Formula, Space group, System, Method, Result, expt.
CClN, "Pmmn, #59", 3 GPa, PET-OMat-S+D3(BJ) (machine-learned potential), volume 16 Å³/atom, CClN (Pmmn) at ambient pressure: volume = 21.63 Å³/atom (diffraction)
LaGaB2O6, R-3, on the lattice of YGaB2O6, PBEsol, shear modulus (Hill average) 53.35 GPa; Young's modulus (Hill average) 147.7 GPa; elastic constant C11 380.5 GPa; elastic constant C12 196.4 GPa; elastic constant C13 170.6 GPa, -
BaMgCu2P2, P-3m1, +3% biaxial strain in the (10-10) plane, PBEsol, volume 19 Å³/atom, -
Ca₃Fe₂O₅I₂, "I4/mmm, #139", -, r2SCAN, calculated band gap 0.0 eV, -